DFT results

* Cr4MoN5 in R-3m: MACE-MPA-0 (machine-learned potential) bulk modulus 164 GPa
* GaAl4PAs4 in R3m: GFN1-xTB (tight binding) bulk modulus 65 GPa
* marcasite-type RuAs2 in Pnnm: RPBE bulk modulus 132 GPa
* NaLiTa2O6 in R32: SevenNet-l3i5 (machine-learned potential) bulk modulus 134 GPa
* AuInSn2 in P-3m1: PBE bulk modulus 39 GPa
* germanium antimonide in Fm-3m, on the lattice of SnSb: PBEsol bulk modulus 27 GPa
* LaHfFe4Si4 in C2/m: SevenNet-0 (machine-learned potential) bulk modulus 162 GPa
* Sc in Fm-3m: MACE-MPA-0 (machine-learned potential) bulk modulus 49 GPa [experiment: Sc (P63/mmc): bulk modulus = 56.6 GPa (CRC Handbook value)]
* GeSi2 in Cm: PET-MAD-S 1.6 (machine-learned potential) bulk modulus 82 GPa
* In4Ga2PSb5 in P3m1: PET-OMAD-S (machine-learned potential) bulk modulus 45 GPa
* PtPd3Si4 in Amm2: MACE-MPA-0 (machine-learned potential) bulk modulus 161 GPa
* Mg2Cd4Se3Te3 in P3m1: PET-OMAD-S (machine-learned potential) bulk modulus 42 GPa
* fluorite-type PtSn2: AM05 bulk modulus 107 GPa
* Lu3InS4 in Pm-3m: PBE bulk modulus 81 GPa
* AuPd4 in R-3m: EAM (force field) bulk modulus 185 GPa
* In2Ga2N3Sb in Pm: PET-MAD-S 1.6 (machine-learned potential) bulk modulus 96 GPa
* Hg4SSe3 in Pm: PBEsol bulk modulus 53 GPa
* copper: r2SCAN bulk modulus 163 GPa [experiment: bulk modulus = 140 GPa (293 K, soft)]
* Ag9In2Sb in P2/m: MACE-MPA-0 (machine-learned potential) bulk modulus 71 GPa
* Mn6InGeC2 in P4/mmm: MACE-MPA-0 (machine-learned potential) bulk modulus 134 GPa
* RuCu2Al6 in Cmcm: PET-MAD-S 1.6 (machine-learned potential) bulk modulus 104 GPa
* CaMg2Bi2 in P-3m1: RPBE bulk modulus 33 GPa [experiment: bulk modulus = 37 GPa (synchrotron XRD in a diamond anvil cell)]
* Ge5Si7 in P3m1: MACE-MPA-0 (machine-learned potential) bulk modulus 81 GPa
* MgHgSe2 in P3m1: PBE bulk modulus 44 GPa
* ZrGeSi2O8 in C2: rigid-ion Morse (force field) bulk modulus 3 GPa
* NbZrTi2Si4 in Pm: MACE-MPA-0 (machine-learned potential) bulk modulus 156 GPa
* Cu2ZrSb2 in P-3m1: PET-OMAD-S (machine-learned potential) bulk modulus 68 GPa
* Mo2WN3 in P-6m2: PET-OMat-S (machine-learned potential) bulk modulus 350 GPa
* GaBAsSb in R3m: PET-OMAD-S (machine-learned potential) bulk modulus 79 GPa
* rock salt magnesium selenide in Fm-3m: r2SCAN bulk modulus 67 GPa [experiment: bulk modulus = 62.8 GPa (powder, energy-dispersive X-ray diffraction under pressure)]
* Ga7N6As in R3m: GFN1-xTB (tight binding) bulk modulus 86 GPa
* wurtzite InP in P63mc: PW91 bulk modulus 59 GPa [experiment: InP (F-43m): bulk modulus = 71 GPa (from measured elastic constants)]